DFT results

| Formula | Space group | System | Theory | Remark | Result | lab value |
|---|---|---|---|---|---|---|
| Na10AsPO8Te2 | P-4m2 | - | hybrid DFT (HSE06) | - | formation energy -1.72 eV/atom | - |
| clinopyroxene NaFeGe$_{2}$O$_{6}$(001) | - | 5.3 Å thick film | MS1 | not the ground state | valence band maximum below the vacuum level 6.57 eV | - |
| TeO$_{3}$ | - | N dopant on an O site (N$_{O}$) in a sheet, 1 of 24 replaced | DFT (r2SCAN) | - | substitution energy 4.50 eV | - |
| Hf$_{3}$Cu$_{4}$Si$_{2}$(10-10) | P-62m, No. 189 | 5.4 Å thick film | hybrid DFT (HSE06) | doubtful: it includes the strain energy of another functional's geometry | E$_{surf}$ 2.44 J m-2 | - |
| Rb$_{2}$AgRhCl$_{6}$ | Fm-3m, No. 225 | - | DFT (PBEsol) | without LO-TO splitting | highest-frequency Γ mode without LO–TO splitting 319 1/cm | - |
| CoPd$_{5}$(100) | Cmmm, No. 65 | 7.6 Å thick film | MEAM (force field) | - | E$_{surf}$ 1.84 J m-2 | - |
| Ba$_{7}$GaBi$_{2}$O$_{2}$(001) | I4/mmm, No. 139 | 14.4 Å thick film | SevenNet-0 (machine-learned potential) | - | E$_{surf}$ 0.24 J m-2 | - |
| Pb$_{3}$S$_{2}$Se(010) | C2/c, No. 15 | 6.3 Å thick film | DFT-LDA | - | vacuum work function 4.39 eV | - |
| CoPd$_{3}$Se$_{6}$ | R-3, No. 148 | - | DFT (r2SCAN) | - | DOS near E$_{F}$ (about ±0.4 eV) 0.486 states/eV per atom | - |
| MoPt$_{2}$Si$_{2}$Ge(010) | Pmc2$_{1}$, No. 26 | 9.3 Å thick film | TM | - | vacuum work function 4.19 eV | - |
| Ni2AuGa | P4/mmm | Zn substituting for Ga, 1 in 8 | DFT (PBEsol) | doubtful: the average over energy may be far from the value at the Fermi level itself, and can even change the other way | DOS near E$_{F}$ (about ±0.4 eV) 0.747 states/eV per atom | - |
| ZnTe | F-43m, No. 216 | Ti dopant on a Zn site (Ti$_{Zn}$), 1 of 16 replaced | DFT (PBEsol) | - | total spin magnetic moment of the cell 2 Bohr magnetons; largest local spin magnetic moment μ$_{spin}$ 1.488 Bohr magnetons | - |
| Sc$_{3}$Ir$_{2}$Ga$_{3}$ | P31m, No. 157 | Hf dopant on a Sc site (Hf$_{Sc}$), 1 of 9 replaced | PET-OMAD-S (machine-learned potential) | - | substitution energy 0.09 eV | - |
| Ti2Pd9Ge | P4/mmm | Zn substituting for Pd (site 3 of 4), 1 in 36 | DFT (PBEsol) | - | DOS near E$_{F}$ (about ±0.4 eV) 0.487 states/eV per atom | - |
| PbF$_{3}$ | - | slab model of the (001) surface, roughly 9 Å in thickness, outermost F sites occupied by Br | hybrid DFT (HSE06) | - | calculated bandgap energy 3.18 eV | - |
| double perovskite Sr$_{2}$AlTaO$_{6}$ | - | Ru dopant on a Ta site (Ru$_{Ta}$), 1 of 4 replaced | DFT (r2SCAN) | - | total spin magnetic moment of the cell 3 Bohr magnetons; largest local spin magnetic moment μ$_{spin}$ 1.720 Bohr magnetons | - |
| La$_{3}$ScO$_{6}$ | Amm2, No. 38 | neutral La vacancy (V$_{La}$) (site 2 of 2), supercell of 30 atoms | DFT (PBEsol) | - | largest local spin magnetic moment μ$_{spin}$ 0.549 Bohr magnetons | - |
| Sc$_{2}$Zr$_{2}$O$_{7}$(110) | C2/m, No. 12 | 15.8 Å thick film | mTASK | - | valence band maximum below the vacuum level 6.84 eV | - |
| Ba$_{2}$SbSnP(010) | P2$_{1}$/m, No. 11 | 9.2 Å thick film | DFT (r2SCAN) | - | E$_{surf}$ 0.45 J m-2 | - |
| CaAg | Pm-3m | - | DFT (r2SCAN) | - | volume 25.0 Å3/atom | CaAg (Cmcm): volume 27.22 Å³/atom (diffraction) |
| NiAg$_{2}$Al$_{5}$(11-20) | R3m, No. 160 | 5.7 Å thick film | hybrid DFT (HSE06) | doubtful: the cells may differ in a second way, such as a distortion that only some of them made, so their differences needn't come from the stated change | vacuum work function 4.36 eV | - |
| Ti$_{2}$Pt$_{3}$ | Cmcm, No. 63 | - | rev-vdW-DF2 | doubtful: it includes the strain energy of another functional's geometry | formation energy -0.96 eV/atom | - |
| In$_{2}$Ga$_{4}$Te$_{5}$Se | - | neutral Se-on-Te antisite (Se$_{Te}$) (site 5 of 5) in a sheet, relative to the pure elements, supercell of 36 atoms | r2SCAN+SOC | doubtful: it includes the strain energy of another functional's geometry | ΔE$_{f}$ -0.40 eV | - |
| Al$_{2}$Si$_{2}$S$_{5}$O | Cm, No. 8 | - | hybrid DFT (HSE06) | - | bulk elastic modulus 84 GPa | - |
| Sc$_{2}$SbSe(001) | Pmmn, No. 59 | 20.7 Å thick film | DFT (PBEsol) | - | vacuum work function 4.51 eV | - |
| HfPdNiAl | P-6m2, No. 187 | neutral Al-on-Pd antisite (Al$_{Pd}$), relative to the pure elements, supercell of 32 atoms | DFT-LDA | doubtful: it includes the strain energy of another functional's geometry | ΔE$_{f}$ 0.81 eV | - |
| Zr5Zn | P4/mmm | (110) surface, 8.9 Å film | HSEsol | - | vacuum work function 4.01 eV | - |
| TaMo6 | I4/mmm | (100) surface, 7.9 Å film | DFT (r2SCAN) | - | E$_{surf}$ 3.63 J m-2 | - |
| Ti$_{4}$Co$_{3}$Pd | R-3m, No. 166 | neutral Co-on-Pd antisite (Co$_{Pd}$), supercell of 32 atoms | DFT (PBEsol) | - | DOS near E$_{F}$ (about ±0.4 eV) 1.228 states/eV per atom; degree of spin polarisation around E$_{F}$ 4.48 %; total spin magnetic moment of the cell 7.487 Bohr magnetons; largest local spin magnetic moment μ$_{spin}$ 0.908 Bohr magnetons | - |
| Fe$_{3}$Ge | Pm-3m, No. 221 | Bi dopant on a Ge site (Bi$_{Ge}$), 1 of 8 replaced | DFT (PBEsol) | - | cell length a 3.612 angstrom; avg. dopant–NN distance (12 neighbors) 2.643 angstrom; volumetric strain based on volume per atom 2.456 % | - |
| YAsO$_{4}$ | P6$_{2}$22, No. 180 | - | hybrid DFT (HSE06) | - | calculated bandgap energy 6.05 eV | - |
| TaW$_{2}$Mo$_{4}$ | Cm, No. 8 | - | PET-OMAD-S (machine-learned potential) | - | bulk elastic modulus 259 GPa | - |